We ran PET-OMat-S (machine-learned potential) on a sheet of AgGaSSe and found that its mean in-plane Young's modulus of the sheet is 24.32 N/m.

When cubic indium(III) arsenide (InAs) (Pa-3, no. 205) is calculated with PET-OMat-S+D3(BJ) (machine-learned potential), the shear modulus (Hill average) is 24.87 GPa, the Young's modulus (Hill average) is 64.68 GPa, the elastic constant C11 is 87.69 GPa, the elastic constant C12 is 37.11 GPa, the elastic constant C44 is 24.59 GPa and the Poisson's ratio (Hill average) is 0.300. In experiments on InAs (F-43m), the shear modulus is 30.5 GPa (isotropic average), the Young's modulus is 74 GPa and the Poisson's ratio is 0.28 (polycrystal).

When cubic ordered Ta₀.₅Nb₀.₅Co₂ (F-43m, no. 216) (+1% strain applied along the [001] axis) is calculated with DFT (PBEsol), the density of states within about 0.2 eV of the Fermi level is 1.512 states/eV per atom, the spin polarisation near the Fermi level is -8.40 %, the largest spin moment on one atom is 0.204 μB, the energy relative to the unstrained cell is 1.032 meV/atom and the uniaxial stress, positive in tension is 2.843 GPa.

We ran DFT (PBE) on triclinic BiLi₂AsCl₁₂ (P-1, no. 2) (remark: doubtful) and found that its hole mass (harmonic mean over directions) is 5.455 m_e.

We ran PBE+D3(BJ) on hexagonal VCrS₄ (P-6m2, no. 187) (-0.75% (0001) biaxial strain) and found that its magnetic moment is 0.1 μB per atom.

When tetragonal strontium dicarbide is calculated with HSE06@PBE, the calculated band gap is 2.8 eV.

We ran DFT-LDA on monoclinic PtFe₅Mn₂B₄ (Pm, no. 6) and found that its density is 9.893 g/cm³, its mean distance to the nearest neighbour is 2.056 Å, its lattice constant a is 5.059 Å, its lattice constant b is 4.112 Å, its lattice constant c is 5.064 Å and its β of the conventional cell is 91.34 °.

When orthorhombic strontium stannate (SrSnO₃) (Imma, no. 74) is calculated with DFT (PBE), the longest distance from Sn to its first shell of neighbours is 2.084 Å.

We ran DFT (PBE) on rhombohedral ordered Mg₀.₂Zn₀.₈S₀.₆Se₀.₄ (R3m, no. 160) (+2.4% strain applied along the [1-100] axis) and found that its lattice constant c is 48.43 Å, its density is 4.015 g/cm³, its mean distance to the nearest neighbour is 2.409 Å, its shortest distance from S to its first shell of neighbours is 2.356 Å, its longest distance from S to its first shell of neighbours is 2.471 Å and its mean transverse strain is -0.685 %.

We ran DFT (PBEsol) on trigonal PbAg₂AsI (P3m1, no. 156) (remark: without LO-TO splitting) and found that its highest zone-center phonon is 193 cm⁻¹.

We ran DFT (PBEsol) on monoclinic YInSc₂N₄ (P2/m, no. 10) and found that its formation energy is -1.4 eV per atom.

We ran r²SCAN0 on trigonal MgCd₂Se₃ (P3m1, no. 156) (+1.5% strain applied along the [1-100] axis) and found that its calculated band gap is 3.0 eV.

When Al2NP (P3m1) (-1% biaxial strain in the (0001) plane) is calculated with PBEsol+D3(BJ) (remark: without LO-TO splitting), the highest zone-center phonon is 655 cm⁻¹.

We ran DFT-LDA on trigonal Sc₂GeSb₂Se₇ (P-3m1, no. 164) ((0001) in-plane biaxial strain of +1.5%, no out-of-plane cell relaxation) (remark: doubtful) and found that its hole mass (harmonic mean over directions) is 0.817 m_e.

When HfSi2 (P6/mmm) is calculated with PET-MAD-S 1.6 (machine-learned potential), the energy relative to the Cmcm structure is 372.5 meV/atom.

When Li3BiAs2Cl2 (Fmm2) (at 3 GPa) is calculated with DFT (PBEsol), the lattice constant a is 8.778 Å, the lattice constant b is 10.62 Å, the lattice constant c is 6.550 Å, the density is 4.902 g/cm³, the mean distance to the nearest neighbour is 2.610 Å and the mean distance from the Bi site to its 7 nearest neighbours is 2.833 Å.

When monoclinic Ge₂Sb₂SeTe₄ (Cm, no. 8) is calculated with DFT (PBEsol), the lattice constant a is 13.25 Å, the lattice constant b is 5.935 Å, the lattice constant c is 9.318 Å, the density is 6.237 g/cm³, the mean distance to the nearest neighbour is 2.800 Å and the β of the conventional cell is 134.7 °.

We ran DFT (PBE) on MnFePt2Ni4 (C2/m) (+2.25% uniaxial strain along [001], other dimensions held) and found that its magnetic moment is 1.2 μB per atom.

When rhombohedral CrAgSSe (R3m, no. 160) (3 GPa) is calculated with SCAN, the magnetic moment is 0.8 μB per atom.

We ran PET-MAD-S 1.6 (machine-learned potential) on orthorhombic BTO (BaTiO₃) (Amm2, no. 38) (-2.4% (001) biaxial strain) and found that its volume is 13 Å³ per atom. In experiments on unstrained BaTiO3 (Amm2), the volume is 12.87 Å³/atom (diffraction).

When a sheet of Ga₂AlLi₃S₆ is calculated with DFT (PBE), the electron affinity is 4.2 eV.

We ran r2SCAN meta-GGA on trigonal AlIn₂Sb₃ (P-3m1, no. 164) and found that its bulk modulus is 58 GPa.

We ran LAK on AlBNAs (R3m) (at 0.5 GPa) and found that its density of states within about 0.2 eV of the Fermi level is 0.142 states/eV per atom.

When RbScH4 (I-4m2) is calculated with DFT (PBE), the volume is 17 Å³ per atom.

We ran DFT (PBEsol) on monoclinic ordered In₀.₅Al₀.₅GaAsBi (Pm, no. 6) (remark: doubtful) and found that its shear modulus (Hill average) is 24.40 GPa, its Young's modulus (Hill average) is 63.03 GPa, its Poisson's ratio (Hill average) is 0.292, its longitudinal speed of sound in a polycrystal is 3.652 km/s, its transverse speed of sound in a polycrystal is 1.981 km/s and its elastic Debye temperature is 215.8 K.

We ran r2SCAN meta-GGA on monoclinic SnAg₂Au₃ (C2/m, no. 12) and found that its shortest distance from Ag to its first shell of neighbours is 2.859 Å and its longest distance from Ag to its first shell of neighbours is 3.544 Å.

When monoclinic RuMnP₂ (P2₁/m, no. 11) (-3% (100) biaxial strain) is calculated with rev-vdW-DF2, the calculated band gap is 0.0 eV.

We ran r2SCAN meta-GGA on Ta3Se8 (R-3) and found that its density of states within about 0.4 eV of the Fermi level is 0.394 states/eV per atom.

When Hf2Zr3Se10 (C2/m) is calculated with SevenNet-l3i5 (machine-learned potential) (remark: doubtful: it relaxed to a cell whose proportions differ from the given one's by over 8%; without LO-TO splitting), the highest zone-center phonon is 211 cm⁻¹.

When Mn2ZrTiO6 (R3) (+1.2% biaxial strain in the (0001) plane) is calculated with RPBE (remark: not the ground state), the largest spin moment on one atom is 4.354 μB.

We ran GW (G0W0@PBE) on zinc-blende CdS (F-43m) and found that its calculated band gap is 1.9 eV. Measurements on it find a band gap of 2.42 eV (sphalerite, 298 K).

We ran PBE+U on Sr2IrNiO6 (I4/m) and found that its lattice constant a is 5.587 Å and its lattice constant c is 8.075 Å.